Calculated properties

1. Cu$_3$ZnO$_4$ (P-4m2): r2SCAN meta-GGA formation energy per atom -0.95 eV per atom
2. GeS$_2$ (P4$_2$/nmc): r2SCAN meta-GGA formation energy per atom -0.36 eV per atom [observed: GeS2 (P21/c): formation enthalpy -0.431 eV per atom (at 298 K, by fluorine bomb calorimetry)]
3. FeCoSi (Pnma): r2SCAN meta-GGA formation energy per atom -0.20 eV per atom
4. TaBF$_8$ (C2/m): r²SCAN+rVV10 formation energy per atom -3.29 eV per atom
5. Ba$_3$Fe$_3$CrW$_3$O$_{18}$ (P3): r²SCAN+U formation energy per atom -2.31 eV per atom
6. ScGe$_3$As$_5$ (P3m1): r²SCAN+rVV10 formation energy per atom -0.36 eV per atom
7. Y$_2$Zn$_2$Se$_5$ (I-4m2): r²SCAN+rVV10 formation energy per atom -1.44 eV per atom
8. AlSnN (P3m1): r²SCAN+rVV10 formation energy per atom -1.06 eV per atom